formula  symmetry  theory  width per band of the emission doublet of trivalent cerium at 300 K [meV]
Sr(H2PO2)2  C2/c  a calculation of Ce³⁺'s light (PBEsol ΔSCF and a learned potential's force constants)  223